{"formula": "Ru₂CuAl₄ intermetallic", "sg": "R3̄m, #166", "xc": "GAM", "formation energy [eV per atom]": -0.35}
{"formula": "iron oxide FeO₄", "sg": "I4̄2m, #121", "xc": "rev-vdW-DF2", "bulk modulus [GPa]": 13}
{"formula": "Ti2TaS2Se4", "sg": "P3m1", "xc": "r2SCAN+D3(BJ)", "volume [Å³ per atom]": 21.8}
{"formula": "titanium telluride TiTe", "sg": "P6̄m2, #187", "xc": "hybrid DFT (HSE06)", "volume [Å³ per atom]": 20.7, "experimental value": "TiTe (P63/mmc): volume = 20.34 Å³/atom (diffraction)"}
{"formula": "strontium platinum silicide SrPtSi₃", "sg": "I4mm, #107", "xc": "DFT (PBEsol)", "density of states within about 0.2 eV of the Fermi level [states/eV per atom]": 0.290, "shear modulus (Hill average) [GPa]": 57.82, "Young's modulus (Hill average) [GPa]": 147.2, "elastic constant C11 [GPa]": 174.2, "elastic constant C12 [GPa]": 62.55, "elastic constant C13 [GPa]": 78.27}
{"formula": "TaMoNiAl intermetallic", "sg": "F4̄3m, #216", "xc": "DFT (PBEsol)", "bulk modulus [GPa]": 199}
{"formula": "thorium manganese silicide ThMn₂Si₂", "sg": "I4/mmm, #139", "case": "spins parallel", "xc": "DFT (PBEsol)", "computed band gap [eV]": 0.00}
{"formula": "tin titanium bromide SnTiBr₆", "sg": "Fm3̄m, #225", "xc": "DFT-LDA", "shear modulus (Hill average) [GPa]": 8.68, "Young's modulus (Hill average) [GPa]": 23.84, "elastic constant C11 [GPa]": 78.93, "elastic constant C12 [GPa]": 7.80, "elastic constant C44 [GPa]": 1.41}
{"formula": "strontium arsenide Sr₃As₂", "sg": "R3̄c, #167", "xc": "HISS", "computed smallest direct gap [eV]": 1.746}
{"formula": "SrAl₆Zn₄ intermetallic", "sg": "P6̄m2, #187", "xc": "MACE-MPA-0 (machine-learned potential)", "remark": "without LO-TO splitting", "highest zone-center phonon frequency [cm⁻¹]": 278}
{"formula": "strontium palladium gallium phosphide SrPd₂GaP", "sg": "I4mm, #107", "xc": "SevenNet-l3i5 (machine-learned potential)", "bulk modulus [GPa]": 81}
{"formula": "magnesium cadmium zinc sulfide MgCdZn₄S₆", "sg": "P3m1, #156", "xc": "hybrid DFT (HSE06)", "formation energy [eV per atom]": -0.99}